First-principles data

Crystal  Space group  Theory  Mean atomic volume [Å³ per atom]  experimental value
rutile SnO2  P4_2/mnm, no. 136  PBEsol  12.2  volume 11.91 Å³/atom (diffraction)
Mn2CoPb3  Cmmm, no. 65  PBEsol  19.4  -